Calculated properties

When ScAg3As2O8 in C2/m (at 6 GPa) is calculated with SevenNet-0 (machine-learned potential) (remark: without LO-TO splitting), the ω_max(Γ) is 833 cm⁻¹.

When CoNi3Pd2 in P3m1 is calculated with MACE-MPA-0 (machine-learned potential) (remark: without LO-TO splitting), the ω_max(Γ) is 258 cm⁻¹.

When CuSn2 in Fm-3m is calculated with SevenNet-0 (machine-learned potential) (remark: without LO-TO splitting), the ω_max(Γ) is 114 cm⁻¹.

When cinnabar-type CdTe in P3121 (+1% uniaxial strain along [1-100]) is calculated with PET-MAD-S 1.6+D3(BJ) (machine-learned potential) (remark: without LO-TO splitting), the ω_max(Γ) is 166 cm⁻¹. As measured, unstrained CdTe (F-43m) has a highest zone-centre phonon of 141 cm⁻¹ (Raman scattering).

When In7P6Sb in R3m (+4.5% shear strain between [1-100] and [11-20]) is calculated with PBEsol (remark: without LO-TO splitting), the ω_max(Γ) is 325 cm⁻¹.

When AgAlIrMg in F-43m (on the lattice of MgIrRhAl) is calculated with PBEsol (remark: without LO-TO splitting), the ω_max(Γ) is 358 cm⁻¹.

When ClScSe in Pmmn is calculated with r2SCAN+D3(BJ) (remark: without LO-TO splitting), the ω_max(Γ) is 325 cm⁻¹.

We ran PBEsol on GeHf3Sn2 in P3m1 (on the lattice of Pb3GeSn2) (remark: doubtful: a control may not isolate what it is meant to, or may not be quite as described; without LO-TO splitting) and found that its ω_max(Γ) is 199 cm⁻¹.